Computed values

wurtzite CdS (P63mc), at 1 GPa; rev-vdW-DF2; calculated minimum direct energy gap: 0.969 eV [experiment: CdS (P63mc) at ambient pressure: band gap = 2.42 eV]
BiGaS$_{3}$ (R3c); PBE0@PBE; calculated minimum direct energy gap: 2.189 eV
LiBiSn$_{2}$O$_{6}$ (R3); HSE06@PBE; calculated minimum direct energy gap: 4.263 eV
TlPbI3 (Pm-3m), at 2 GPa; GW (G0W0 from PBE); calculated minimum direct energy gap: 1.712 eV [experiment: TlPbI3 (Cmcm) at ambient pressure: band gap = 2.3 eV]
CdSnO$_{2}$ (I4mm); PBE; calculated minimum direct energy gap: 0.903 eV
B3 MgTe; HSE06; calculated minimum direct energy gap: 3.101 eV [experiment: band gap = 3.5 eV (quoted in the Experimental column of Table 1)]
MgO (P63mc); PBE; calculated minimum direct energy gap: 3.471 eV [experiment: MgO (Fm-3m): band gap = 7.7 eV (approximate)]
Zn$_{2}$SSe (P3m1); AM05; calculated minimum direct energy gap: 1.750 eV
Sn4S7Se (Cm), -3% biaxial strain in the (100) plane; PBEsol+D3(BJ); calculated minimum direct energy gap: 0.899 eV
GeSiN2O (P21), +0.75% biaxial strain in the (100) plane; GW (G0W0 from PBE); calculated minimum direct energy gap: 5.615 eV
Al$_{4}$PAs$_{3}$ (Pmm2); PBE; calculated minimum direct energy gap: 1.452 eV
Ruddlesden–Popper Sr$_{3}$Ti$_{2}$O$_{7}$ (I4/mmm), under biaxial strain of +2% in the (001) plane, other dimensions fixed; PBE; calculated minimum direct energy gap: 2.133 eV
2H-GaS, +3% (0001) biaxial strain; GW (G0W0 from PBE); calculated minimum direct energy gap: 1.972 eV [experiment: unstrained GaS (P63/mmc): smallest direct gap = 2.79 eV (powder, diffuse reflectance)]
SiO$_{2}$ (P6$_{2}$22), +1.5% (0001) biaxial strain; PBE0@PBE; calculated minimum direct energy gap: 8.439 eV [experiment: unstrained SiO2 (P42/mnm): optical gap = 8.75 eV (single crystal, 290 K, optical absorption threshold)]
Mo$_{2}$SSe$_{2}$Te (P2$_{1}$/m); LAK; calculated minimum direct energy gap: 1.411 eV
PbZrO$_{3}$ (P4mm); HSE03; calculated minimum direct energy gap: 3.495 eV
hexagonal Na3Sb (P63/mmc), -1.5% biaxial strain in the (0001) plane; HSE06; calculated minimum direct energy gap: 1.096 eV [experiment: Na3Sb (hexagonal, P63/mmc): band gap = 1.1 eV (n-type photocathode)]
MgCdZn$_{2}$Si$_{2}$O$_{8}$ (C2), -1.5% (010) biaxial strain; PBE0@PBE; calculated minimum direct energy gap: 5.306 eV
W3MoSe8 (Pmm2), +4.5% biaxial strain in the (010) plane, other dimensions held; HSE06@PBE; calculated minimum direct energy gap: 1.507 eV
4H-SiC (P63mc); GW (G0W0 from PBE); calculated minimum direct energy gap: 4.333 eV [experiment: SiC (3C, F-43m): smallest direct gap = 6.0 eV (298 K)]
GeSiO4 (Cmmm), +3% uniaxial strain along [010], other dimensions held; LDA; calculated minimum direct energy gap: 2.522 eV
TlGaSe2 (I4/mcm); GW (G0W0 from PBE); calculated minimum direct energy gap: 0.806 eV
CuBiF$_{4}$ (R$\bar{3}$m); PBEsol0; calculated minimum direct energy gap: 3.493 eV
LiF$_{2}$H (R$\bar{3}$m), +2% (0001) biaxial strain; PBE; calculated minimum direct energy gap: 8.114 eV